PET-OMAD-S (machine-learned potential) run on CuTi (Amm2, orthorhombic) finished: atomic volume = 13.9 A^3/atom; vs expt.: CuTi (P4/mmm): volume 14.08 Å³/atom (diffraction)
PET-MAD-S 1.6 (machine-learned potential) run on titanium mononitride, -1% isotropic strain within the (110) plane finished: atomic volume = 9.4 A^3/atom; vs expt.: unstrained TiN (Fm-3m): volume 9.51 Å³/atom (diffraction)
DFT-r2SCAN run on Cd3Se4Zn (Pmc2_1, orthorhombic) finished: atomic volume = 27.2 A^3/atom
SevenNet-l3i5 (machine-learned potential) run on Sn2HfRuO6 (P4/mmm), at 8 GPa finished: atomic volume = 12.8 A^3/atom
PBE+D3(BJ) run on Bi3SbTe6 (R3m), -2.4% biaxial strain in the (0001) plane finished: atomic volume = 32.3 A^3/atom
SevenNet-l3i5 (machine-learned potential) run on CuLiN2Pb (P-4m2, tetragonal), pressurized to 4 GPa finished: atomic volume = 13.0 A^3/atom
SevenNet-0 (machine-learned potential) run on HfMo4NbRu2 (P4/mmm, tetragonal) finished: atomic volume = 16.2 A^3/atom
RPBE run on N2SSn2 (P6_3/mmc, hexagonal) finished: atomic volume = 16.2 A^3/atom
DFT-PBE run on N5Sc3Y2 (R-3m, rhombohedral), -4.5% isotropic strain within the (0001) plane finished: atomic volume = 11.9 A^3/atom
DFT-PBE run on BBe2F2O3Rb (R32, rhombohedral) finished: atomic volume = 13.2 A^3/atom; vs expt.: volume 12.53 Å³/atom (293 K, diffraction)
PET-OMAD-S (machine-learned potential) run on tetragonal thallium indium selenide (I4/mcm, tetragonal) finished: atomic volume = 27.1 A^3/atom; vs expt.: volume 27.77 Å³/atom (diffraction)
revPBE run on TlCl (Fm-3m) finished: atomic volume = 37.7 A^3/atom; vs expt.: TlCl (Pm-3m): volume 29.68 Å³/atom (diffraction)
PET-MAD-S 1.6 (machine-learned potential) run on Si4TiVW2 (Pmm2, orthorhombic) (remark: doubtful: it relaxed to a cell whose proportions differ from the given one's by over 8%) finished: atomic volume = 14.8 A^3/atom
Stillinger-Weber (force field) run on zinc(II) sulfide (P6_222, hexagonal) (remark: doubtful: it relaxed to a cell whose proportions differ from the given one's by over 8%) finished: atomic volume = 18.5 A^3/atom; vs expt.: ZnS (4-layer polytype, P63mc): volume 19.81 Å³/atom (diffraction)
DFT-PBEsol run on La2FeAlO6 (R-3) finished: atomic volume = 10.8 A^3/atom
DFT (LDA) run on AgAlSSe (R3m) finished: atomic volume = 22.2 A^3/atom
DFT (LDA) run on ClCrP (P3m1, trigonal) finished: atomic volume = 17.5 A^3/atom
PET-OMat-S (machine-learned potential) run on La3Pt2 (R-3, rhombohedral) finished: atomic volume = 28.2 A^3/atom
DFT-PBEsol run on WMoN2 (R3), +2.4% biaxial strain in the (11-20) plane finished: atomic volume = 10.2 A^3/atom
SevenNet-l3i5 (machine-learned potential) run on O6Pb2TaTi (P4/mmm, tetragonal), +0.5% strain applied along the [100] axis finished: atomic volume = 13.3 A^3/atom
revPBE run on wurtzite InAs (P63mc), -3% biaxial strain in the (0001) plane finished: atomic volume = 28.8 A^3/atom; vs expt.: unstrained InAs (F-43m): volume 27.79 Å³/atom (diffraction)
DFT-PBE run on NiRuTi2 (P4/mmm, tetragonal) finished: atomic volume = 14.1 A^3/atom
DFT-PBEsol run on O4SiSn (P-42_1m, tetragonal) finished: atomic volume = 9.9 A^3/atom
DFT-PBEsol run on perovskite-type rubidium niobate (Amm2, orthorhombic) finished: atomic volume = 13.4 A^3/atom; vs expt.: volume 13.63 Å³/atom (300 K, diffraction)